First-principles data

When P2TeSe2 (C2/m, #12) is calculated with r²SCAN+rVV10, the mass density is 4.70 g/cc, the formation energy with respect to competing phases is 107 meV/atom and the cohesive energy per atom is 2.96 eV/atom.
When Ba3AsN (Pm-3m) is calculated with DFT-HSE06, the calculated electronic band gap is 0.7 eV.
When Ba3AlSb3 (Cmce, #64) is calculated with G0W0 with the Wannier-Mott model (from r²SCAN) (remark: with the binding by the Wannier-Mott model), the calculated G0W0+BSE optical gap is 1.21 eV and the lowest direct exciton energy (G0W0+BSE) is 1.21 eV.
When BeB2C2 (Pmmn, #59) is calculated with DFT-HSE06, the calculated electronic band gap is 1.1 eV.
When Tl2CN2 (P-1) is calculated with G₀W₀@r²SCAN (with r²SCAN's spin-orbit coupling added), the calculated min. direct gap (G0W0, incl. SOC) is 2.90 eV and the lowest direct bandgap relative to the fundamental bandgap (one-shot GW with spin-orbit interaction) is 0.36 eV.
When the (001) face of Hf3GeO8 (I-42m, #121) is calculated with DFT-r2SCAN, the surface energy is 1.4 J m⁻².
We ran DFT-r2SCAN on 2H-CuFeO2 and found that its maximum on-site magnetic moment is 3.86 μ_B, its μ0M is 0.00 T and its ferromagnetic stabilization energy relative to the lowest competing magnetic order is -36 meV per magnetic atom. As measured, CuFeO2 (delafosite, R-3m) has an ordered moment of 4.4 μB (for Fe). As measured, CuFeO2 (delafossite, rhombohedral, R-3m) has a saturation moment per atom of 1.25 μB (powder, in a saturating field, 8 K, pulsed-field magnetization).
When ErCoAl (Amm2, #38) is calculated with DFT-r2SCAN, the formation energy per atom is -0.4 eV/atom.